formula & symmetry & system & experiment & functional & remark & result \\
\hline
PdNi$_2$Al$_3$ & P4/mmm & - & - & rev-vdW-DF2 & - & formation enthalpy -0.73 eV/atom \\
Ti$_2$TaB$_6$ & P6/mmm & - & - & r²SCAN-L & - & DOS within ~0.2 eV of E$_F$ 0.227 states/eV per atom \\
Pd$_2$AuCu$_3$ & P4/mmm & - & - & EAM (force field) & - & cell volume per atom 13.9 Å^3/atom \\
B$_2$Al$_4$N$_5$P & P3m1 & - & - & BEEF-vdW & - & cell volume per atom 10.6 Å^3/atom \\
IrPt$_4$ & I4/m & - & - & MS-B86bl & - & theoretical band gap 0.00 eV \\
Ta$_3$NbMo$_2$ & P4/mmm & - & - & SevenNet-0 (machine-learned potential) & - & isotropic shear modulus μ (Hill approximation) 32.07 GPa; E$_{Hill}$ 91.92 GPa; elastic stiffness constant C$_{11}$ 285.7 GPa; elastic stiffness constant C$_{12}$ 207.8 GPa; elastic stiffness constant C$_{13}$ 201.8 GPa; elastic stiffness constant C$_{33}$ 276.0 GPa \\
Ag3Ga & Pm-3m & - & - & PET-OMAD-S (machine-learned potential) & - & formation enthalpy -0.03 eV/atom \\
Ba$_2$SrMg & Cmmm & - & - & HSE06 & - & theoretical band gap 0.00 eV \\
CaPtCuGe$_2$ & I$\bar{4}$m2 & - & - & LAK & - & DOS within ~0.2 eV of E$_F$ 0.446 states/eV per atom \\
InGa$_3$Al$_2$P$_6$ & Cm & - & - & HISS+SOC & - & theoretical direct gap E$_g$,dir 2.604 eV; directionally averaged hole effective mass (harmonic mean) 0.298 m0 \\
IrPtAl$_2$ & Pmmm & - & - & HSE06 & without LO-TO splitting & ω$_{max}$(Γ) 413 cm-1 \\
TiMoSi$_2$C$_4$ & P3m1 & under an applied pressure of 8 GPa & - & HSE06 & without LO-TO splitting & ω$_{max}$(Γ) 834 cm-1 \\
TiNb$_2$RuN$_4$ & P$\bar{3}$m1 & - & - & r²SCAN+SOC & - & formation enthalpy -0.92 eV/atom \\
Nb$_2$O$_5$ & C2/m & - & Nb2O5 (B, C2/c): refractive index = 2.64 (at 632.8 nm) & r²SCAN & - & lowest zone-center optical phonon frequency (negative if imaginary) 86.79 cm-1; average high-frequency dielectric constant 3.977; static refractive index n(0) averaged over directions 1.994 \\
CdHgSe2 & P4/mmm & - & - & LDA (VWN) & - & DOS within ~0.2 eV of E$_F$ 0.364 states/eV per atom; mean magnitude of the group velocity on the Fermi surface 6.034 10⁵ m/s \\
27R-SiC & - & +2% strain along the [0001] axis, no transverse cell relaxation & unstrained SiC (3C (beta, cubic zinc blende), F-43m): electronic permittivity = 6.49 (visible/NIR optical measurements); unstrained SiC (4H, P63mc): refractive index = 2.64 (at 600 nm); unstrained SiC (phase not stated): size of the birefringence = 0.043 (visible) & r²SCAN+D3(BJ) & - & average high-frequency dielectric constant 6.681; static refractive index n(0) averaged over directions 2.585; optical birefringence (extraordinary minus ordinary) 0.076 \\
C$_2$BrNO & P$\bar{1}$ & - & - & SevenNet-0+D3(BJ) (machine-learned potential) & doubtful: it relaxed to a cell whose proportions differ from the given one's by over 8%; without LO-TO splitting & ω$_{max}$(Γ) 2245 cm-1 \\
In$_4$NSb$_2$As & Pm & - & - & HSE06 & - & theoretical band gap 0.00 eV \\
Mg$_3$Ti$_4$Al & P4/mmm & in the Mg$_3$Sc$_4$Al lattice & - & PBEsol & doubtful & magnetization M 0.11 μB per atom \\
Pd$_2$Ag$_2$Al & I4/mmm & - & - & r²SCAN & - & cell volume per atom 15.5 Å^3/atom \\
1T-HfS2 & P-3m1 & +2.4% shear strain between [1-100] and [11-20] & - & r²SCAN+D3(BJ) & - & mean NN distance 2.524 Å; shortest Hf–X distance (X in the first shell) 2.524 Å; d$_{max}$ from Hf to its first coordination shell 2.545 Å \\
C6N6O3 & P63/m & - & - & HSE06+D3(BJ) & - & elastic stiffness constant C$_{13}$ 5.53 GPa; elastic stiffness constant C$_{33}$ 14.79 GPa; elastic stiffness constant C$_{44}$ 3.12 GPa; VRH Poisson's ratio 0.272 \\
AgAlS2 & P3m1 & +1.12% shear strain between [0001] and [11-20] & unstrained AgAlS2 (chalcopyrite, I-42d): band gap = 3.13 eV & DSH & - & theoretical direct gap E$_g$,dir 3.072 eV \\
LaNiBi & P6$_3$/mmc & in the LaNiSb lattice & - & WC & - & theoretical band gap 0.00 eV \\